{"compound": "Mo3S4", "space_group": "R-3", "system": "C substituting for S (4-fold site), 1 in 16", "method": "r2SCAN", "a [Å]": 9.373, "lattice parameter c [Å]": 10.75, "average nearest-neighbor distance at the 4-coordinate dopant site [Å]": 2.129, "per-atom volume change ΔV/V0 [%]": -0.705}
{"compound": "Ir1 Nb6 W1", "space_group": "No. 38", "method": "r2SCAN", "a [Å]": 4.567, "b lattice parameter [Å]": 6.491, "lattice parameter c [Å]": 9.209}
{"compound": "ordered Hg₀.₇₅Zn₀.₂₅Te", "space_group": "No. 160", "system": "zinc-site indium (In_Zn), 1 in every 4 substituted", "method": "r2SCAN", "a [Å]": 4.606, "lattice parameter c [Å]": 45.10, "average nearest-neighbor distance at the 4-coordinate dopant site [Å]": 2.894, "per-atom volume change ΔV/V0 [%]": 2.340}
{"compound": "Ba3 Fe1 Se6 U1", "space_group": "No. 167", "system": "iron-site indium (In_Fe), 1 in every 4 substituted", "method": "PBEsol", "remark": "not the ground state", "a [Å]": 12.38, "lattice parameter c [Å]": 13.76, "average nearest-neighbor distance at the 6-coordinate dopant site [Å]": 2.733, "per-atom volume change ΔV/V0 [%]": 1.858}
{"compound": "Ag4 Cd1 Sc5", "space_group": "No. 123", "method": "r2SCAN", "a [Å]": 3.433, "lattice parameter c [Å]": 17.28, "volumetric mass density [g/cm3]": 6.269, "mean nearest-neighbor separation [Å]": 2.963, "mean interatomic distance between cadmium and its 14 nearest neighbouring atoms [Å]": 3.232}
{"compound": "Ba5 Sb4", "space_group": "No. 14", "system": "antimony-site bismuth (Bi_Sb) (7-fold site), 1 in every 16 substituted", "method": "r2SCAN", "a [Å]": 10.07, "b lattice parameter [Å]": 9.170, "lattice parameter c [Å]": 9.125, "average nearest-neighbor distance at the 7-coordinate dopant site [Å]": 3.564, "per-atom volume change ΔV/V0 [%]": 0.303}
{"compound": "Hf3 S6 Se2 Ti1", "space_group": "No. 8", "method": "HSE06+D3", "a [Å]": 13.65, "b lattice parameter [Å]": 3.597, "lattice parameter c [Å]": 12.44, "volumetric mass density [g/cm3]": 5.689, "mean nearest-neighbor separation [Å]": 2.504, "angle β between the conventional lattice vectors a and c [degrees]": 116.8}
{"compound": "Cr1 La2 O6", "space_group": "No. 15", "system": "oxygen-site chlorine (Cl_O) (site 3 of 3), 1 in every 24 substituted", "method": "HSE06", "a [Å]": 14.39, "b lattice parameter [Å]": 4.490, "lattice parameter c [Å]": 8.561, "average nearest-neighbor distance at the 5-coordinate dopant site [Å]": 2.797, "per-atom volume change ΔV/V0 [%]": 2.984}
{"compound": "Be1 O4 Zn3", "space_group": "No. 31", "system": "zinc-site cadmium (Cd_Zn) (site 2 of 2), 1 in every 12 substituted", "method": "r2SCAN", "a [Å]": 6.192, "b lattice parameter [Å]": 5.399, "lattice parameter c [Å]": 5.046, "average nearest-neighbor distance at the 4-coordinate dopant site [Å]": 2.154, "per-atom volume change ΔV/V0 [%]": 2.097}
{"compound": "C4 Ta2 Ti1 W1", "space_group": "No. 119", "method": "r2SCAN", "a [Å]": 4.407, "lattice parameter c [Å]": 8.784, "volumetric mass density [g/cm3]": 12.49, "mean nearest-neighbor separation [Å]": 2.186, "smallest interatomic separation [Å]": 2.171}
{"compound": "Pb4 S4 Se1 Sn1", "space_group": "No. 5", "system": "tin-site indium (In_Sn), 1 in every 5 substituted", "method": "r2SCAN", "a [Å]": 7.379, "b lattice parameter [Å]": 21.07, "lattice parameter c [Å]": 4.247, "average nearest-neighbor distance at the 6-coordinate dopant site [Å]": 2.715}
{"compound": "Ba1 Bi1 Sr1", "space_group": "No. 129", "method": "r2SCAN", "a [Å]": 5.200, "lattice parameter c [Å]": 9.498, "volumetric mass density [g/cm3]": 5.612, "mean nearest-neighbor separation [Å]": 3.598, "mean interatomic distance between strontium and its 8 nearest neighbouring atoms [Å]": 3.620}
{"compound": "Al2 Ca1 Mg1 Zn2", "space_group": "No. 164", "system": "zinc-site mercury (Hg_Zn), 1 in every 12 substituted", "method": "r2SCAN", "a [Å]": 4.412, "lattice parameter c [Å]": 7.115, "average nearest-neighbor distance at the 3-coordinate dopant site [Å]": 2.627, "per-atom volume change ΔV/V0 [%]": 0.904}
{"compound": "La2NiPtO6", "space_group": "C2/m", "system": "Al substituting for Ni, 1 in 4", "method": "r2SCAN", "remark": "not the ground state", "a [Å]": 9.691, "b lattice parameter [Å]": 5.504, "lattice parameter c [Å]": 5.651, "average nearest-neighbor distance at the 6-coordinate dopant site [Å]": 1.932, "per-atom volume change ΔV/V0 [%]": -0.607}
{"compound": "Al6 Ga1 Hf4 Zn5", "space_group": "No. 69", "system": "intermediate defect pair", "method": "r2SCAN", "a [Å]": 8.047, "b lattice parameter [Å]": 15.99, "lattice parameter c [Å]": 16.16, "shortest Ga–Ga distance [Å]": 3.993}
{"compound": "RhPt2Zn4", "space_group": "I4/mmm", "system": "Al substituting for Zn, 12.5% Al", "method": "r2SCAN", "a [Å]": 5.775, "lattice parameter c [Å]": 6.399, "average nearest-neighbor distance at the 12-coordinate dopant site [Å]": 2.779, "per-atom volume change ΔV/V0 [%]": 0.104}
{"compound": "SrPb4Se5", "space_group": "Immm", "method": "r2SCAN", "a [Å]": 4.387, "b lattice parameter [Å]": 6.197, "lattice parameter c [Å]": 21.95, "volumetric mass density [g/cm3]": 7.299, "mean nearest-neighbor separation [Å]": 3.094, "smallest interatomic separation [Å]": 3.088}
{"compound": "As4 Ga7 P3", "space_group": "No. 146", "system": "arsenic-site bismuth (Bi_As) (site 2 of 2), 1 in every 8 substituted", "method": "r2SCAN", "a [Å]": 10.51, "lattice parameter c [Å]": 9.729, "average nearest-neighbor distance at the 4-coordinate dopant site [Å]": 2.643, "per-atom volume change ΔV/V0 [%]": 2.419}
{"compound": "Cd1 Hg2 S4 Zn1", "space_group": "No. 156", "system": "cadmium-site antimony (Sb_Cd), 1 in every 4 substituted", "method": "r2SCAN", "a [Å]": 4.083, "lattice parameter c [Å]": 13.72, "average nearest-neighbor distance at the 4-coordinate dopant site [Å]": 2.673, "per-atom volume change ΔV/V0 [%]": 2.329}
{"compound": "FeCo7Ni2", "space_group": "P3m1", "system": "Ru substituting for Co (site 2 of 7), 14.3% Ru", "method": "r2SCAN", "a [Å]": 2.521, "lattice parameter c [Å]": 20.34, "average nearest-neighbor distance at the 12-coordinate dopant site [Å]": 2.552, "per-atom volume change ΔV/V0 [%]": 3.897}
{"compound": "CaAsSe3", "space_group": "P1", "system": "Cl substituting for Se (site 4 of 6), 1 in 18", "method": "r2SCAN", "a [Å]": 5.929, "b lattice parameter [Å]": 6.008, "lattice parameter c [Å]": 8.199, "per-atom volume change ΔV/V0 [%]": -0.166}
{"compound": "As2 B4 P1 Sb1", "space_group": "No. 160", "method": "r2SCAN", "a [Å]": 3.426, "lattice parameter c [Å]": 33.65, "volumetric mass density [g/cm3]": 5.037, "mean nearest-neighbor separation [Å]": 2.052, "smallest interatomic separation [Å]": 1.930}
{"compound": "O4 Si1 Ti1", "system": "(010)-oriented film, thickness t ≈ 9 Å (ordered-cell indices)", "method": "PBEsol", "a [Å]": 5.159, "b lattice parameter [Å]": 5.214, "mean nearest-neighbor separation [Å]": 1.758, "thickness d from the bottommost to the topmost atom [Å]": 8.398}
{"compound": "Mo2 Nb1 Se6", "system": "two-dimensional structure", "method": "r2SCAN", "a [Å]": 3.378, "b lattice parameter [Å]": 17.52, "thickness d from the bottommost to the topmost atom [Å]": 3.366}
{"compound": "CaCu2O4", "space_group": "Pmna", "system": "Cd substituting for Cu, 1 in 8", "method": "HSE06", "a [Å]": 5.281, "b lattice parameter [Å]": 3.915, "lattice parameter c [Å]": 8.429, "average nearest-neighbor distance at the 4-coordinate dopant site [Å]": 2.224, "per-atom volume change ΔV/V0 [%]": 1.204}
{"compound": "Sn2Ge4Te7", "space_group": "R-3m", "method": "r²SCAN+rVV10", "a [Å]": 4.179, "lattice parameter c [Å]": 74.31}
{"compound": "Fe1 Nb2 Pt1 Sn2", "space_group": "No. 43", "system": "tin-site phosphorus (P_Sn), 1 in every 8 substituted", "method": "r2SCAN", "a [Å]": 8.599, "b lattice parameter [Å]": 8.607, "lattice parameter c [Å]": 12.03, "average nearest-neighbor distance at the 10-coordinate dopant site [Å]": 2.778, "per-atom volume change ΔV/V0 [%]": -1.895}
{"compound": "Ag1 Ge1 In1 S4", "space_group": "No. 82", "system": "sulfur-site selenium (Se_S), 1 in every 20 substituted", "method": "HSE06", "a [Å]": 5.961, "lattice parameter c [Å]": 9.993, "average nearest-neighbor distance at the 3-coordinate dopant site [Å]": 2.535, "per-atom volume change ΔV/V0 [%]": 0.649}
{"compound": "Ge1 Ni3 Pd1 Si1", "space_group": "No. 156", "system": "palladium-site platinum (Pt_Pd), 1 in every 6 substituted", "method": "r2SCAN", "a [Å]": 3.954, "lattice parameter c [Å]": 5.322, "average nearest-neighbor distance at the 14-coordinate dopant site [Å]": 2.694, "per-atom volume change ΔV/V0 [%]": 0.027}
{"compound": "B1 W2", "space_group": "No. 140", "system": "boron-site gallium (Ga_B), 1 in every 8 substituted", "method": "r2SCAN", "a [Å]": 5.634, "lattice parameter c [Å]": 4.775, "average nearest-neighbor distance at the 10-coordinate dopant site [Å]": 2.480, "per-atom volume change ΔV/V0 [%]": 2.996}
{"compound": "F6 Li2 Pb1", "space_group": "No. 146", "system": "lithium-site manganese (Mn_Li) (site 1 of 2), 1 in every 8 substituted", "method": "r2SCAN", "a [Å]": 5.257, "lattice parameter c [Å]": 14.38, "average nearest-neighbor distance at the 6-coordinate dopant site [Å]": 1.979, "per-atom volume change ΔV/V0 [%]": 3.322}
{"compound": "NaBS2", "space_group": "R-3c", "method": "HSE06", "a [Å]": 15.17, "lattice parameter c [Å]": 7.576, "lab value": "a = 15.118, c = 7.512 Å (diffraction)"}